First-principles data

In experiments on CaSiN2 (Pbca), the volume is 12.11 Å³/atom (150 K, diffraction). According to DFT (LDA), CaSiN<sub>2</sub> (calcium silicon nitride) (I-42d) has a mean atomic volume of 12 Å3/atom.
At the DFT (r2SCAN) level, pyrochlore Lu<sub>2</sub>O<sub>7</sub>V<sub>2</sub> (-2.4% uniaxial strain along [110]) shows a mean atomic volume of 11 Å3/atom.
As measured, SiC (R3m) at ambient pressure has a volume of 10.33 Å³/atom (diffraction). At the DFT (LDA) level, SiC (carborundum) (P-6m2) (at 2 GPa) shows a mean atomic volume of 12 Å3/atom.
At the DFT-PBEsol level, RhV<sub>7</sub> (Im-3m) shows a mean atomic volume of 13 Å3/atom.
According to hybrid DFT (HSE06), Au<sub>2</sub>PtY (I4/mmm) has a mean atomic volume of 19 Å3/atom.
According to hybrid DFT (HSE06), AuGaIn<sub>2</sub> (R3m) has a mean atomic volume of 24 Å3/atom.
At the N12 level, monoclinic Pb₂Cd₂SeSTe₂ (Pm, monoclinic) shows a mean atomic volume of 28 Å3/atom.
At the DFT-PBEsol level, AsB<sub>2</sub>P (I-42d) (-0.8% biaxial strain in the (100) plane) shows a mean atomic volume of 12 Å3/atom.